First-principles data

[r²SCAN] Be₂PN₃ in Cmc2₁, at 10 GPa: a = 8.313 angstrom, lattice parameter b = 4.806 angstrom, c-axis lattice parameter = 4.507 angstrom, volumetric mass density = 3.357 g/cm³, average nearest-neighbour interatomic distance = 1.643 angstrom [lab value: Be2PN3 (Cmc21): a = 8.461, b = 4.878, c = 4.569 Å (powder X-ray diffraction, on the paper's own axes)]
[r²SCAN+SOC] Pt₃Al in Pm-3m: mean atomic volume = 15 Å³ per atom
[r²SCAN] monoclinic Ga₂O₃, +1.5% biaxial strain in the (010) plane (remark: without LO-TO splitting): highest phonon wavenumber at q = 0 (without LO–TO splitting) = 736 cm^-1 [lab value: unstrained Ga2O3 (beta (monoclinic), C2/m): highest zone-centre phonon = 766.2 cm⁻¹ (single crystal, Raman spectroscopy)]
[vdW-DF3-opt2] YPtAg in Cmcm: mean atomic volume = 20 Å³ per atom
[SevenNet-0 (machine-learned potential)] LiAgPbSnS₂Se₂ in P1: K_0 = 19 GPa
[PBEsol] AgAlSn in F-43m, on the lattice of PtAlSn: lowest zone-center optical phonon frequency (negative if imaginary) = 181.5 cm^-1, λ_ep = 0.556, electronic mean free path ℓ at 300 K = 9.204 nm
[HISS+SOC] Sn₂GeSi₅ in P3m1, +0.8% biaxial strain in the (0001) plane (remark: doubtful): computed E_g^dir = 0.345 eV
[HSE06+BSE] LiMgH₃ in R3c: index of refraction n at a wavelength of 589 nm accounting for electron-hole attraction = 2.217